Computed values

Q: What does MACE-MPA-0 (machine-learned potential) give for O6Pb2SnTi (Pmm2, No. 25) (remark: without LO-TO splitting)?
A: The maximum zone-center phonon frequency (no LO-TO splitting) is 681 cm-1.

Task: estimate the SevenNet-0 (machine-learned potential) result for InNaO (P4/mmm, No. 123) (remark: without LO-TO splitting).
Answer: maximum zone-center phonon frequency (no LO-TO splitting) 237 cm-1

Task: estimate the DFT-PBEsol result for NaTl3 (Pm-3m) (remark: without LO-TO splitting).
Answer: maximum zone-center phonon frequency (no LO-TO splitting) 142 cm-1

Task: estimate the PET-OMAD-S (machine-learned potential) result for tetragonal S2Si ((001) plane strained biaxially by +1.6%) (remark: without LO-TO splitting).
Answer: maximum zone-center phonon frequency (no LO-TO splitting) 539 cm-1
In experiments on unstrained S2Si (bulk chain structure of edge-sharing tetrahedra, Ibam), the highest zone-centre phonon is 630 cm⁻¹ (Raman).

Task: estimate the LAK result for diamond-cubic Ge (Fd-3m, No. 227) (remark: without LO-TO splitting).
Answer: maximum zone-center phonon frequency (no LO-TO splitting) 290 cm-1
Experimentally, Ge (Fd-3m) has a highest zone-centre phonon of 301 cm⁻¹ (diamond type, Raman scattering).

Task: estimate the DFT-PBE result for O3W (Pm-3m, No. 221) (remark: without LO-TO splitting).
Answer: maximum zone-center phonon frequency (no LO-TO splitting) 566 cm-1

Task: estimate the non-SCC DFTB (tight binding) result for SiO2 (Pna21) (-0.8% uniaxial strain along [001]) (remark: without LO-TO splitting).
Answer: maximum zone-center phonon frequency (no LO-TO splitting) 1173 cm-1
Measurements on unstrained SiO2 (P42/mnm) find a highest zone-centre phonon of 966.2 cm⁻¹ (Raman).

Task: estimate the DFT-PBE result for A-type La2O3 (under uniaxial strain of -2% in the [0001] direction) (remark: without LO-TO splitting).
Answer: maximum zone-center phonon frequency (no LO-TO splitting) 432 cm-1
As measured, unstrained La2O3 (P-3m1) has a highest zone-centre phonon of 408 cm⁻¹ (single crystal, Raman spectroscopy).

Q: What does GFN1-xTB (tight binding) give for BN (P-6m2) (+2% biaxial strain in the (0001) plane, other dimensions held) (remark: without LO-TO splitting)?
A: The maximum zone-center phonon frequency (no LO-TO splitting) is 1140 cm-1.
When unstrained BN (hexagonal, AA' stacking, P63/mmc) is measured, the highest zone-centre phonon is 1366 cm⁻¹ (Raman spectroscopy).

Q: What does DFT (LDA) give for Al6As5P (P3m1, No. 156) (remark: without LO-TO splitting)?
A: The maximum zone-center phonon frequency (no LO-TO splitting) is 441 cm-1.

Q: What does DFT-PBEsol give for Cs2AgSbBr6 (Fm-3m) (on the lattice of Cs2AgSbCl6) (remark: without LO-TO splitting)?
A: The maximum zone-center phonon frequency (no LO-TO splitting) is 223 cm-1.

Task: estimate the AM05 result for TiN (Fm-3m) (on the lattice of ZrN) (remark: without LO-TO splitting).
Answer: maximum zone-center phonon frequency (no LO-TO splitting) 262 cm-1